Computed values

With PBEsol, we obtain for Ag2TeI4 (I4/m) (+0.8% biaxial strain in the (100) plane) (remark: without LO-TO splitting) a top zone-centre optical mode of 144 1/cm.
With PET-OMAD-S (machine-learned potential), we obtain for BaCu2HfS4 (I222) (remark: without LO-TO splitting) a top zone-centre optical mode of 359 1/cm.
Calculations on α-nitrogen (N) (at 1 GPa) with vdW-DF-cx (remark: without LO-TO splitting) yield a top zone-centre optical mode of 2267 1/cm. Experimentally, N2 (Pa-3) at ambient pressure has a highest zone-centre phonon of 2328 cm⁻¹ (Raman).
Calculations on Ta₂NbAsSb₂ (Amm2) with HSE06 (remark: without LO-TO splitting) yield a top zone-centre optical mode of 250 1/cm.
With PBEsol, we obtain for Cs₃Cl₂Br (P3̄m1) (remark: without LO-TO splitting) a top zone-centre optical mode of 136 1/cm.
Calculations on CaLaNi2Si4 (Amm2) (+3% biaxial strain in the (100) plane, other dimensions held) with SevenNet-l3i5 (machine-learned potential) (remark: without LO-TO splitting) yield a top zone-centre optical mode of 357 1/cm.
With PBEsol, we obtain for CuGa₃Bi₂Se₂ (P4̄m2) (remark: without LO-TO splitting) a top zone-centre optical mode of 214 1/cm.
Calculations on LaYCuZn (F4̄3m) with AM05 (remark: without LO-TO splitting) yield a top zone-centre optical mode of 147 1/cm.
With PBEsol, we obtain for BaSrAl4S4Se4 (C222) (remark: without LO-TO splitting) a top zone-centre optical mode of 473 1/cm.
Calculations on TiW2TaSi4 (Pmm2) with PBEsol (remark: without LO-TO splitting) yield a top zone-centre optical mode of 422 1/cm.
With r²SCAN+D3(BJ), we obtain for Li2Bi2O2SSe (P4mm) (remark: without LO-TO splitting) a top zone-centre optical mode of 499 1/cm.
Calculations on YGe3 (Cmcm) with rev-vdW-DF2 (remark: without LO-TO splitting) yield a top zone-centre optical mode of 236 1/cm.
Calculations on CdAl₄Sb₄Te (R3m) with PBEsol (remark: without LO-TO splitting) yield a top zone-centre optical mode of 326 1/cm.
With HSE06, we obtain for Sn₂Ge₃S₂Te₃ (Cm) (uniaxially strained by +1% along [100], zero transverse strain) (remark: without LO-TO splitting) a top zone-centre optical mode of 255 1/cm.
With r²SCAN, we obtain for Co₃Cd₂B₂ (Cmmm) (remark: without LO-TO splitting) a top zone-centre optical mode of 842 1/cm.
Calculations on BaZnSbH (P3m1) with PBEsol (remark: without LO-TO splitting) yield a top zone-centre optical mode of 1196 1/cm.
With GFN1-xTB (tight binding), we obtain for Ga4NP2As (Cm) (+2.4% biaxial strain in the (001) plane) (remark: without LO-TO splitting) a top zone-centre optical mode of 364 1/cm.
With GAM, we obtain for Ta₂Ru (P4/mmm) (remark: without LO-TO splitting) a top zone-centre optical mode of 201 1/cm.
With r²SCAN, we obtain for Na₄AuIBrCl (P2/m) (uniaxial strain ε = -0.8% along [001]) (remark: without LO-TO splitting) a top zone-centre optical mode of 198 1/cm.
Calculations on Al₃Co₄Si₄ (I4̄3m) with MACE-MPA-0 (machine-learned potential) (remark: without LO-TO splitting) yield a top zone-centre optical mode of 543 1/cm.
Calculations on Be₆S₅O (P31m) ((0001)-plane biaxial strain: +1.6%) with r²SCAN+D3(BJ) (remark: without LO-TO splitting) yield a top zone-centre optical mode of 671 1/cm.
With r²SCAN, we obtain for Ca₂VAsO₇ (Cm) (uniaxial strain ε = +0.5% along [100]) (remark: without LO-TO splitting) a top zone-centre optical mode of 934 1/cm.
Calculations on TaWMoRh (P4mm) with PBEsol (remark: without LO-TO splitting) yield a top zone-centre optical mode of 246 1/cm.
Calculations on Sn₃Zn₂SeSTe₃ (Cm) (lattice fixed to that of Pb₃Zn₂SeSTe₃) with PBEsol (remark: without LO-TO splitting) yield a top zone-centre optical mode of 316 1/cm.